## MgPd3 (#139)
TM results
remark: doubtful: it includes the strain energy of another functional's geometry
formation energy: -0.41 eV per atom

## C24H15PF6O8S8 (#2)
r2SCAN+D3(BJ) results
formation energy: -0.52 eV per atom

## Pt2CoSc3 (#123), -0.75% isotropic strain within the (001) plane
OFR2 results
density of states within about 0.2 eV of the Fermi level: 0.534 states/eV per atom

## CSe2 (#136), P = 3 GPa
DFT-LDA results
remark: without LO-TO splitting
highest zone-center phonon frequency: 1298 cm⁻¹

## W2Fe3Si (P63/mmc), spins up-up-down
WC results
computed band gap: 0.00 eV

## C14H12CoN2O10 (P-1), at 8 GPa
rVV10 results
volume: 7.4 Å³ per atom
experiment: C14H12CoN2O10 (P-1) at ambient pressure: volume = 9.77 Å³/atom (293 K, diffraction)

## CuLaSb2O7Cl (#123)
r2SCAN meta-GGA results
volume: 14.7 Å³ per atom

## AgPd4La (#216)
PET-OMat-S (machine-learned potential) results
shear modulus (Hill average): 37.43 GPa
Young's modulus (Hill average): 100.9 GPa
elastic constant C11: 149.2 GPa
elastic constant C12: 91.13 GPa
elastic constant C44: 44.37 GPa
Poisson's ratio (Hill average): 0.348

## C5FeS5 (#15)
rVV10 results
computed smallest direct gap: 1.891 eV

## Ta4Pd (I4/m)
HSE06 hybrid DFT results
density of states within about 0.2 eV of the Fermi level: 0.673 states/eV per atom
shear modulus (Hill average): 65.03 GPa
Young's modulus (Hill average): 176.7 GPa
elastic constant C11: 288.1 GPa
elastic constant C12: 153.3 GPa
elastic constant C13: 177.4 GPa

## ZrSnO3 (#38)
HSE06 hybrid DFT results
longest distance from O to its first shell of neighbours: 2.264 Å

## Sn2InCu4Sb (#139)
PET-OMat-S (machine-learned potential) results
formation energy: 0.20 eV per atom

## Zn2GaAl (C2/m), +2.4% biaxial strain in the (001) plane
PET-MAD-S 1.6 (machine-learned potential) results
volume: 15.8 Å³ per atom

## Ba3NiNb2O9 (P-3m1), -0.75% uniaxial strain along [11-20]
r2SCAN meta-GGA results
net magnetic moment: 0.13 μB per atom
experiment: unstrained Ba3NiNb2O9 (P-3m1): saturation moment per atom = 0.1467 μB (polycrystal, in a saturating field, 1.4 K, high-field DC magnetization)

## GaRuO3 (#148), using the RuAlO3 cell parameters
PBEsol+DMFT results
largest lasting moment of a d shell in the paramagnet: 0.578 μB
largest instantaneous moment of a d shell: 1.381 μB
mass enhancement of the quasiparticles: 1.829

## AuCsO (#139)
HSE06 hybrid DFT results
bulk modulus: 24 GPa

## NbPt2S6 (#12)
r2SCAN-L results
remark: doubtful: it includes the strain energy of another functional's geometry
formation energy: -0.58 eV per atom

## Fe3Pd3Pt2 (Pmmm), on the lattice of Fe3Pd3Ni2
TPSS results
density of states within about 0.2 eV of the Fermi level: 0.697 states/eV per atom
spin polarisation near the Fermi level: -38.86 %
largest spin moment on one atom: 3.057 μB

## Cu2ZrS3 (P21/m)
vdW-DF3-opt2 results
mean electron effective mass: 0.62 electron masses

## Hf6NO (#147)
r2SCAN meta-GGA results
density of states within about 0.4 eV of the Fermi level: 0.479 states/eV per atom

## omega-phase Ti, under uniaxial strain of +0.5% in the [0001] direction
HSE12s results
computed band gap: 0.00 eV
experiment: unstrained Ti (P63/mmc): band gap = 0 eV (a metal, no gap)

## GaB3N2P2, sheet, -1% uniaxial strain in its plane, at right angles to a shortest lattice vector
DFT-LDA results
ionization potential: 5.45 eV

## Ti2Rh2Co2ZnAl (Imma)
HSE03 results
density of states within about 0.4 eV of the Fermi level: 0.456 states/eV per atom

## FeAcLiH6 (#156), under uniaxial strain of -0.5% in the [0001] direction
HSE06 hybrid DFT results
mean transverse strain: 0.118 %